First-principles data

Within r²SCAN, CaUCoSi6 (P4mm) is found to have a mean atomic volume of 17 Å^3/atom. ordered Sr0.25Ca0.75O (I4/mmm) was studied in r²SCAN, where its mean atomic volume equals 15 Å^3/atom. NiBe (Pm-3m) was studied in GGA-PBE, where its mean atomic volume equals 9 Å^3/atom. Within r2SCAN+rVV10, AgZnBr3 (C222) is found to have a mean atomic volume of 29 Å^3/atom. Within GGA-PBEsol, Rh6Ir3Au (P4/mmm) is found to have a mean atomic volume of 14 Å^3/atom. Pt3B12S8 (R-3m) was studied in r²SCAN, where its mean atomic volume equals 13 Å^3/atom. Within r²SCAN, MgPt2Si (P63/mmc) is found to have a mean atomic volume of 16 Å^3/atom. Within r²SCAN, KPaF6 (Cmme) is found to have a mean atomic volume of 17 Å^3/atom. Within vdW-DF-cx, BaHF (Pnma) is found to have a mean atomic volume of 18 Å^3/atom. In experiments on Rb2MoO4 (C2/m), the volume is 20.24 Å³/atom (diffraction). Rb2MoO4 (Pnma) was studied in r²SCAN, where its mean atomic volume equals 20 Å^3/atom. Within r²SCAN, AlOF (Pmn21) is found to have a mean atomic volume of 9 Å^3/atom. Within r²SCAN, Ac3Au2Si2 (Imm2) is found to have a mean atomic volume of 28 Å^3/atom. Within r²SCAN, W3B (Cmcm) (NM calculation) is found to have a mean atomic volume of 13 Å^3/atom. Within r²SCAN, Sc3Sn7 (Cmmm) is found to have a mean atomic volume of 24 Å^3/atom. ordered Sr0.5Ca0.5Ni2 (R-3m) was studied in r²SCAN, where its mean atomic volume equals 16 Å^3/atom. Within r²SCAN, PrCo2As2 (I4/mmm) is found to have a mean atomic volume of 17 Å^3/atom. Na4WO5 (C2/c) was studied in r²SCAN, where its mean atomic volume equals 14 Å^3/atom. Within r²SCAN, NdTmSiO5 (C2/c) is found to have a mean atomic volume of 14 Å^3/atom. Within r²SCAN, CsZrSnF7 (P-1) is found to have a mean atomic volume of 18 Å^3/atom. Within r2SCAN+rVV10, LaRhSi (P213) is found to have a mean atomic volume of 22 Å^3/atom. Within r²SCAN, ScIr6P4 (P-6) is found to have a mean atomic volume of 15 Å^3/atom. RbAgCl2 (R-3m) was studied in r2SCAN+rVV10, where its mean atomic volume equals 40 Å^3/atom. Experiment gives Ba2BiSbO6 (Fm-3m) a volume of 15.79 Å³/atom (diffraction). Within r²SCAN, cubic Ba2BiSbO6 is found to have a mean atomic volume of 16 Å^3/atom. Na2ThAs2 (P63/mmc) was studied in r²SCAN, where its mean atomic volume equals 26 Å^3/atom. ThPd2Al3 (P6/mmm) was studied in r2SCAN+rVV10, where its mean atomic volume equals 18 Å^3/atom. Ba3Sr2Nb4O15 (P-3m1) was studied in r²SCAN, where its mean atomic volume equals 14 Å^3/atom. CoRhO2(OH)2 (Cm) was studied in r2SCAN+rVV10, where its mean atomic volume equals 9 Å^3/atom. Experimentally, Y2O3 (Ia-3) has a volume of 14.81 Å³/atom (diffraction). Within r²SCAN, A-type Y2O3 (P-3m1) is found to have a mean atomic volume of 14 Å^3/atom. Within HSE06+D3, ThNBr (P4/nmm) is found to have a mean atomic volume of 20 Å^3/atom. Li2HgO2 (I4/mmm) was studied in r2SCAN+rVV10, where its mean atomic volume equals 11 Å^3/atom. Experiment gives BaMgSi (P4/nmm) a volume of 27.88 Å³/atom (diffraction). Within GGA-PBE, BaMgSi (P4/nmm) is found to have a mean atomic volume of 28 Å^3/atom. TlSnCl3 (Pnma) was studied in r2SCAN+rVV10, where its mean atomic volume equals 30 Å^3/atom.